tetragonal strontium hafnium titanium oxide (Sr₃HfTiO₇) in I4mm, tetragonal, uniaxial [100] strain of +2.4% by PBEsol -> lattice constant c 20.33 Å, mass density 5.998 g/cm3, mean nearest-neighbour distance 2.123 Å, distance from titanium to the closest atom in its first coordination shell 1.905 Å, maximum distance from Ti to its first-shell neighbors 2.052 Å, average Poisson strain -0.463 %
trigonal Se in P3221, -3.6% biaxial strain in the (10-10) plane by PBE+D3(BJ) -> lattice constant c 4.947 Å, mass density 5.471 g/cm3, mean nearest-neighbour distance 2.425 Å, distance from selenium to the closest atom in its first coordination shell 2.418 Å, maximum distance from Se to its first-shell neighbors 2.439 Å, relative change in the (101̄0) interplanar spacing 5.831 % [measured: unstrained Se (P3121): density = 4.809 g/cm³ (299 K); unstrained Se (metallic, hexagonal A8, P3121): a = 4.364, c = 4.959 Å (298 K)]
rhombohedral SnSi₄C₅ in R3m, rhombohedral, biaxially strained by +0.75% in the (101̄0) plane by PBEsol -> lattice constant c 39.50 Å, mass density 4.190 g/cm3, mean nearest-neighbour distance 1.911 Å, distance from carbon to the closest atom in its first coordination shell 1.860 Å, maximum distance from C to its first-shell neighbors 2.059 Å, relative change in the (101̄0) interplanar spacing -0.286 %
AgCuIn2Se2S2 in P-4, -0.8% biaxial strain in the (100) plane by PBE -> lattice constant c 11.64 Å, mass density 5.158 g/cm3, mean nearest-neighbour distance 2.454 Å, distance from selenium to the closest atom in its first coordination shell 2.472 Å, maximum distance from Se to its first-shell neighbors 2.640 Å, relative change in the (100) interplanar spacing 1.096 %
tetragonal lithium magnesium manganese oxide (LiMg₆MnO₈) in P4/mmm, tetragonal, biaxially strained by -2% in the (100) plane by PBEsol -> lattice constant c 8.231 Å, mass density 3.869 g/cm3, mean nearest-neighbour distance 1.988 Å, distance from lithium to the closest atom in its first coordination shell 2.056 Å, maximum distance from Li to its first-shell neighbors 2.224 Å, relative change in the (100) interplanar spacing 1.423 %
rhombohedral magnesium zinc oxide (MgZn₅O₆) in R3, rhombohedral, biaxially strained by -1.5% in the (101̄0) plane by PBEsol -> lattice constant c 15.39 Å, mass density 5.286 g/cm3, mean nearest-neighbour distance 1.963 Å, distance from magnesium to the closest atom in its first coordination shell 1.958 Å, maximum distance from Mg to its first-shell neighbors 1.965 Å, relative change in the (101̄0) interplanar spacing 1.769 %
orthorhombic bromine trifluoride in Cmc2₁, orthorhombic by rev-vdW-DF2 -> lattice constant c 6.089 Å, mass density 3.493 g/cm3, mean nearest-neighbour distance 1.885 Å [measured: a = 5.315, b = 7.305, c = 6.624 Å (diffraction, on the paper's own axes)]
tetragonal GaAl₂ intermetallic in I4/mmm, tetragonal, 5 GPa by PBEsol (remark: doubtful) -> lattice constant c 11.54 Å, distance from gallium to the closest atom in its first coordination shell 2.787 Å
hexagonal Mn₄HgPb intermetallic in P6̄m2, hexagonal, biaxially strained by -1.2% in the (101̄0) plane by PBEsol -> lattice constant c 5.394 Å, mass density 10.82 g/cm3, mean nearest-neighbour distance 2.611 Å, distance from mercury to the closest atom in its first coordination shell 2.618 Å, maximum distance from Hg to its first-shell neighbors 2.953 Å, relative change in the (101̄0) interplanar spacing 0.918 %
rhombohedral sodium lithium tantalum oxide (NaLiTa₂O₆) in R3, rhombohedral by PBE (remark: doubtful) -> lattice constant c 13.89 Å
rutile magnesium fluoride, uniaxial [100] strain of -1.5% by PBEsol -> lattice constant c 3.061 Å, mass density 3.179 g/cm3, mean nearest-neighbour distance 1.979 Å, distance from magnesium to the closest atom in its first coordination shell 1.979 Å, maximum distance from Mg to its first-shell neighbors 1.997 Å, average Poisson strain 0.550 % [measured: unstrained MgF2 (P42/mnm): density = 3.13 g/cm³ (given as specific gravity); unstrained MgF2 (rutile, P42/mnm): a = 4.64, c = 3.06 Å]
rhombohedral indium aluminum oxide (InAlO₃) in R3c, rhombohedral, biaxially strained by +1% in the (101̄0) plane by PBE -> lattice constant c 13.65 Å, mass density 5.897 g/cm3, mean nearest-neighbour distance 1.955 Å, distance from oxygen to the closest atom in its first coordination shell 1.907 Å, maximum distance from O to its first-shell neighbors 2.309 Å, relative change in the (101̄0) interplanar spacing -0.639 %